First-principles data

1. trigonal CrBaPO₆ [P312, no. 149], same cell size and shape as BaMoPO₆: WC largest spin moment on one atom 1.061 μB
2. MoVTi<sub>3</sub>C<sub>5</sub> [Cm]: r²SCAN density of states within about 0.2 eV of the Fermi level 0.311 states/eV per atom
3. TiPt7 [P-6m2]: vdW-DF2 density of states within about 0.2 eV of the Fermi level 1.183 states/eV per atom
4. GaAuSc [P-6m2]: TM (remark: doubtful: it includes the strain energy of another functional's geometry) energy of formation -0.72 eV per atom
5. FeScBa<sub>2</sub>O<sub>6</sub> [Fm-3m]: TASK largest spin moment on one atom 2.830 μB
6. Na<sub>2</sub>SiSTe<sub>2</sub> [I4mm]: GGA-PBEsol (remark: doubtful) density of states within about 0.2 eV of the Fermi level 0.257 states/eV per atom
7. GaInAs<sub>2</sub> [R-3m], (11-20) plane strained biaxially by +1.5%: GGA-PBEsol density of states within about 0.2 eV of the Fermi level 0.540 states/eV per atom, mean Fermi velocity 7.760 10⁵ m/s
8. CrHfN [P4/nmm], +2% uniaxial strain parallel to [001]: PET-OMAD-S (machine-learned potential) energy relative to the unstrained cell 5.023 meV/atom, uniaxial stress, positive in tension 6.809 GPa
9. GaSbO<sub>4</sub> [C2/m], +2.25% shear, axes [010] and [001]: GW (G0W0 from r2SCAN) calculated smallest direct gap 3.915 eV
10. Cu<sub>2</sub>SiSe<sub>3</sub> [P2<sub>1</sub>/c], +1.5% biaxial strain parallel to (001), zero out-of-plane strain: M11 calculated smallest direct gap 6.663 eV
11. Cd<sub>3</sub>Mg<sub>2</sub>Se<sub>4</sub>Te [Imm2]: HSE calculated band gap 1.79 eV
12. zinc-blende MgTe: HSE12s calculated band gap 3.26 eV [lab value: band gap = 3.6 eV]
13. AlSc<sub>2</sub>YN<sub>4</sub> [Pmmm]: optB88-vdW hole mass (harmonic mean over directions) 0.385 m_e
14. PNO<sub>2</sub>F<sub>6</sub> [C2/m]: r2SCAN+D3(BJ) (remark: doubtful) volume 11.3 Å³ per atom
15. W6SnPb [Pm-3]: r²SCAN density 17.40 g/cm³, mean distance to the nearest neighbour 2.630 Å, lattice constant a 5.147 Å, mean distance from the W site to its 14 nearest neighbours 2.991 Å
16. CdZn5Se2Te4 [P3m1]: PBEsol0 calculated smallest direct gap 1.755 eV
17. Co<sub>2</sub>TaMg [Fm-3m]: N12 energy of formation -0.16 eV per atom
18. In2Al4As3P3 [P3m1], +1.5% biaxial strain in the (0001) plane: HSE volume 23.8 Å³ per atom
19. B19 PtTi, +3% uniaxial strain parallel to [010]: GGA-PBEsol volume 15.3 Å³ per atom [lab value: unstrained PtTi (Pm-3m): volume = 16.26 Å³/atom (diffraction)]
20. Bi<sub>2</sub>ZrHf<sub>3</sub>P<sub>2</sub> [P3m1]: r²SCAN energy of formation -0.97 eV per atom
21. GaPdMg<sub>2</sub>O<sub>6</sub> [R3]: optB86b-vdW (remark: doubtful: it includes the strain energy of another functional's geometry) energy of formation -1.81 eV per atom
22. Nb<sub>2</sub>FePb<sub>3</sub>O<sub>9</sub> [P-3m1]: GGA-PBEsol lowest optical phonon at the zone centre (negative if imaginary) -78.53 cm⁻¹
23. Si<sub>2</sub>BGe [C2/m]: LDA (remark: doubtful: a label or description may not fit the structure that was computed) density of states within about 0.2 eV of the Fermi level 0.435 states/eV per atom
24. GaGeP [P3m1]: r²SCAN (remark: doubtful) mean electron mass 0.17 electron masses